Formula  Symmetry  System  experiment  Method  Remark  Result
ordered Cd$_{0.25}$Zn$_{0.75}$O  R3m  Al$_{\mathrm{Zn}}$ center (site 2 of 3), substitution level 1/12  -  GGA-PBE  -  a-axis length 3.322 Å; unit-cell edge length c 33.40 Å; average nearest-neighbor distance at the 4-coordinate dopant site 1.831 Å; lattice volume change on a per-atom basis -0.522 %
NiRu  R$\bar{3}$m  -  -  GGA-PBEsol  -  a-axis length 2.587 Å; unit-cell edge length c 12.45 Å
tetragonal diiron arsenide  P4/nmm  -  a = 3.627, c = 5.973 Å (Cu2Sb type)  GGA-PBE  -  a-axis length 3.669 Å; unit-cell edge length c 5.787 Å
PbZrBa$_2$O$_6$  P4/mmm  -  -  GGA-PBE  -  a-axis length 6.041 Å; unit-cell edge length c 4.292 Å
Mo$_3$NbS$_8$  P$\bar{6}$m2  -  -  PBE+D3(BJ)  -  a-axis length 3.186 Å; unit-cell edge length c 23.98 Å
AlAu$_2$Mg  P6$_3$/mmc  Zn$_{\mathrm{Al}}$ center, substitution level 1/8  -  GGA-PBE  -  a-axis length 4.408 Å; unit-cell edge length c 8.738 Å; average nearest-neighbor distance at the 6-coordinate dopant site 2.687 Å; lattice volume change on a per-atom basis 0.086 %
Al$_2$InN$_3$  P3m1  Pb$_{\mathrm{Al}}$ center (site 2 of 4), with 6.25% lead  -  r²SCAN  -  a-axis length 3.268 Å; unit-cell edge length c 16.07 Å; average nearest-neighbor distance at the 4-coordinate dopant site 2.203 Å; lattice volume change on a per-atom basis 2.760 %
Sn$_2$Ge$_3$Si$_7$  P3m1  Sb$_{\mathrm{Sn}}$ center (next to 4 Si), substitution level 1/6  -  r²SCAN  -  a-axis length 3.999 Å; unit-cell edge length c 19.87 Å; average nearest-neighbor distance at the 4-coordinate dopant site 2.576 Å; lattice volume change on a per-atom basis 0.026 %
Au$_3$Rb$_3$Sb$_2$  R$\bar{3}$m  -  a = 6.443, c = 21.69 Å (diffraction)  GGA-PBEsol  -  a-axis length 6.394 Å; unit-cell edge length c 21.87 Å
molybdenum monoarsenide (MoAs)  I4$_1$md  with +0.5% equibiaxial strain applied parallel to (001)  -  GGA-PBEsol  -  a-axis length 3.343 Å; unit-cell edge length c 11.44 Å
In3AlS6  R3  -  -  r²SCAN  -  a-axis length 6.460 Å; unit-cell edge length c 17.36 Å
SbInSeTe2  -  sheet  -  GGA-PBEsol  -  a-axis length 4.151 Å; height difference Δz between the highest and lowest atoms 6.740 Å
Ag2CuAl9  P4/mmm  Zn substituting for Al (site 2 of 4), 1 in 36  -  GGA-PBEsol  -  a-axis length 3.972 Å; unit-cell edge length c 12.04 Å; average nearest-neighbor distance at the 12-coordinate dopant site 2.823 Å; lattice volume change on a per-atom basis -0.314 %
Nb$_3$Ba$_2$KO$_9$  P$\bar{3}$m1  W$_{\mathrm{Nb}}$ center (site 2 of 2), with 16.7% tungsten  -  GGA-PBEsol  -  a-axis length 5.711 Å; unit-cell edge length c 6.999 Å; average nearest-neighbor distance at the 6-coordinate dopant site 1.987 Å; lattice volume change on a per-atom basis -0.688 %
In3As2Sb  I-4m2  Ge substituting for Sb, 1 in 5  -  GGA-PBE  -  a-axis length 4.442 Å; unit-cell edge length c 19.13 Å; average nearest-neighbor distance at the 4-coordinate dopant site 2.661 Å; lattice volume change on a per-atom basis -1.375 %
ordered Sn$_{0.25}$Si$_{0.25}$Ge$_{0.5}$  Pm  -  -  GGA-PBEsol  -  a-axis length 7.144 Å; b-axis length 4.116 Å; unit-cell edge length c 10.06 Å
PtTaSe$_4$  P$\bar{3}$m1  P$_{\mathrm{Se}}$ center (next to 3 Pt), substitution level 1/16  -  rev-vdW-DF2  -  a-axis length 3.607 Å; unit-cell edge length c 11.52 Å; average nearest-neighbor distance at the 3-coordinate dopant site 2.372 Å; lattice volume change on a per-atom basis -2.400 %
IrRu$_3$O$_8$  P2/m  -  -  LDA  -  a-axis length 4.422 Å; b-axis length 3.094 Å; unit-cell edge length c 8.856 Å; density ρ 8.544 g/cc; avg. NN distance r$_{NN}$ 1.918 Å; lattice angle β of the conventional cell 90.03 °
BTaO$_4$  I4$_1$/amd  -  a = 6.213, c = 5.486 Å (diffraction), density = 7.86 g/cm³ (behierite)  GGA-PBEsol  -  a-axis length 6.219 Å; unit-cell edge length c 5.480 Å; density ρ 8.016 g/cc; avg. NN distance r$_{NN}$ 1.565 Å; minimum atomic pair distance r$_{min}$ 1.470 Å
cubic Laves phase Pd$_2$Sr  -  Ba$_{\mathrm{Sr}}$ center, with 25% barium  -  GGA-PBEsol  -  a-axis length 7.815 Å; average nearest-neighbor distance at the 16-coordinate dopant site 3.288 Å; lattice volume change on a per-atom basis 1.313 %
PtSnS$_2$Se$_2$  P2/m  -  -  rev-vdW-DF2  -  a-axis length 5.497 Å; b-axis length 3.717 Å; unit-cell edge length c 6.432 Å; density ρ 6.774 g/cc; avg. NN distance r$_{NN}$ 2.496 Å; lattice angle β of the conventional cell 91.52 °
B2 AuZn  Pm-3m  In substituting for Au, 6.25% In  -  r²SCAN  -  a-axis length 3.164 Å; average nearest-neighbor distance at the 8-coordinate dopant site 2.850 Å; lattice volume change on a per-atom basis 1.197 %
Ta2NiSe5  Cmcm  -  -  PBE+D3(BJ)  -  a-axis length 3.443 Å; b-axis length 12.68 Å; unit-cell edge length c 15.56 Å; density ρ 7.969 g/cc; avg. NN distance r$_{NN}$ 2.466 Å; average layer-to-layer distance 6.342 Å
Mg$_6$O$_4$SeS  P$\bar{3}$m1  Br$_{\mathrm{S}}$ center, substitution level 1/4  -  GGA-PBEsol  -  a-axis length 3.262 Å; unit-cell edge length c 16.27 Å; average nearest-neighbor distance at the 6-coordinate dopant site 2.616 Å; lattice volume change on a per-atom basis 1.889 %
Fe$_2$Ta  P6$_3$/mmc  -  a = 4.81, c = 7.86 Å (C14)  GGA-PBEsol  doubtful  a-axis length 4.697 Å; unit-cell edge length c 7.735 Å
WTaS$_4$  P$\bar{6}$m2  Sb$_{\mathrm{W}}$ center, substitution level 1/4  -  PBE+D3(BJ)  -  a-axis length 3.306 Å; unit-cell edge length c 11.92 Å; average nearest-neighbor distance at the 6-coordinate dopant site 2.573 Å; lattice volume change on a per-atom basis 3.979 %
MoW$_2$C$_3$  P$\bar{6}$m2  P$_{\mathrm{C}}$ center (next to 6 W), substitution level 1/12  -  r²SCAN  -  a-axis length 2.948 Å; unit-cell edge length c 8.602 Å; average nearest-neighbor distance at the 6-coordinate dopant site 2.314 Å; lattice volume change on a per-atom basis 3.381 %
ZnLi$_3$Pt$_3$Ge  Pmm2  -  -  LDA  -  a-axis length 4.206 Å; b-axis length 5.481 Å; unit-cell edge length c 4.700 Å; density ρ 11.40 g/cc; avg. NN distance r$_{NN}$ 2.581 Å; mean separation ⟨d⟩ between germanium and its 12 closest neighbors 2.666 Å
ordered Ga$_{0.75}$Al$_{0.25}$P  Pmm2  -  -  GGA-PBE  -  a-axis length 3.894 Å; b-axis length 7.787 Å; unit-cell edge length c 5.503 Å; density ρ 3.583 g/cc; avg. NN distance r$_{NN}$ 2.382 Å; mean separation ⟨d⟩ between gallium and its 4 closest neighbors 2.385 Å
Bi$_4$Pt$_4$GdLa$_3$  P$\bar{4}$3m  -  -  GGA-PBE  -  a-axis length 6.929 Å
alpha-diantimony tritelluride  -  Cd$_{\mathrm{Sb}}$ center, substitution level 1/14  -  r2SCAN+D3(BJ)  -  a-axis length 4.262 Å; unit-cell edge length c 31.11 Å; average nearest-neighbor distance at the 6-coordinate dopant site 3.056 Å; lattice volume change on a per-atom basis -1.283 %
Nb$_3$TaAl$_4$O$_{16}$  Immm  Sc$_{\mathrm{Al}}$ center (site 1 of 2), substitution level 1/4  -  r²SCAN  -  a-axis length 6.415 Å; b-axis length 6.617 Å; unit-cell edge length c 12.10 Å; average nearest-neighbor distance at the 6-coordinate dopant site 2.096 Å; lattice volume change on a per-atom basis 3.805 %